DFT results

HfZn2O4 (space group Pc) | DFT (r2SCAN) | average volume per atom: 11.4 Å³ per atom
WFe3Co8Ga4 (space group P4/mmm) | DFT (r2SCAN) | average volume per atom: 11.8 Å³ per atom
Ni2CoV3Si3 (space group P2_1/c) | DFT (r2SCAN) | average volume per atom: 12.1 Å³ per atom
Zr (space group Fmmm), non-spin-polarized | DFT (r2SCAN) | average volume per atom: 23.3 Å³ per atom [experiment: Zr (Im-3m): volume 23.72 Å³/atom (diffraction)]
CuRhRaH6 (space group P-6m2) | DFT (r2SCAN) | average volume per atom: 11.6 Å³ per atom
CoFe3In3SnO12 (space group R3) | r2SCAN+U | average volume per atom: 11.4 Å³ per atom
ReSi18N30H11 (space group P1) | DFT (r2SCAN) | average volume per atom: 10.3 Å³ per atom
Zr2(CN2)N2 (space group P21/c) | DFT (r2SCAN) | average volume per atom: 11.7 Å³ per atom
WMnSrO6 (space group P6_322) | r2SCAN+U | average volume per atom: 13.4 Å³ per atom
Cd3TeO5 (space group P2_1) | r2SCAN+rVV10 | average volume per atom: 13.8 Å³ per atom
B2O3 (space group P3_2) | r2SCANh | average volume per atom: 7.2 Å³ per atom [experiment: B2O3 (P3121): volume 9.05 Å³/atom (diffraction)]
Mn3Y2Se3Br6 (space group R3c) | DFT (r2SCAN) | average volume per atom: 32.6 Å³ per atom
Ca3ZrO5 (space group C2/m) | r2SCAN+rVV10 | average volume per atom: 14.8 Å³ per atom
Zr2WSe7 (space group P21/m) | r2SCAN+rVV10 | average volume per atom: 24.0 Å³ per atom
MgLi5SbTe2 (space group Imm2) | r2SCAN+rVV10 | average volume per atom: 23.3 Å³ per atom
Si2Sb3 (space group P-6m2) | r2SCAN+rVV10 | average volume per atom: 25.9 Å³ per atom